Calculated properties

AuCdSi₈ (Cmmm)
functional: PET-OMat-S (machine-learned potential)
remark: doubtful: it relaxed to a cell whose proportions differ from the given one's by over 8%
volume: 18.4 Å³/atom

SbB₇N₈ (P6̄m2)
functional: r²SCAN+D3(BJ)
N(E) within ~0.4 eV of E_F: 0.109 states/eV per atom

GeSi₄C₅ (I4̄m2)
functional: GFN1-xTB (tight binding)
C33: 319.6 GPa
C44: 167.4 GPa

hexagonal NiS, +1.2% [112̄0]/[11̄00] shear strain
functional: GGA-PBE
remark: without LO-TO splitting
maximum zone-center phonon frequency (no LO-TO splitting): 273 cm^-1
experiment: unstrained NiS (R3m): highest zone-centre phonon = 370 cm⁻¹ (Raman)

InAl7 (P4/mmm)
functional: GGA-PBEsol
volume: 17.4 Å³/atom

In₂GaAs₃ (I4̄m2), constrained to the In₂GaSb₃ lattice
functional: GGA-PBEsol
average nearest-neighbor distance: 2.747 Å
⟨d_NN⟩ (As site, 4-fold coordination): 2.767 Å

PtAu (R3̄m), +0.8% (0001) biaxial strain
functional: PET-OMAD-S (machine-learned potential)
strain-induced change in total energy: 1.698 meV per atom
average in-plane normal stress (+ tensile, − compressive): 2.032 GPa

Gd₂SeO (R3̄m)
functional: r²SCAN
calculated minimum direct band gap: 0.510 eV

SiCO₄ (P6₃mc)
functional: HSE06@PBE
calculated band-gap energy: 7.55 eV

B2 MgAg
functional: SevenNet-0 (machine-learned potential)
volume: 18.6 Å³/atom
experiment: volume = 16.85 Å³/atom (diffraction)

Cu₂AlGaO₄ (P3̄m1), under 3 GPa
functional: GGA-PBEsol
remark: without LO-TO splitting
maximum zone-center phonon frequency (no LO-TO splitting): 791 cm^-1

L12 NiAu₃ (Pm3̄m), ε_[110] = -1.5%, uniaxial
functional: EAM (force field)
volume: 15.5 Å³/atom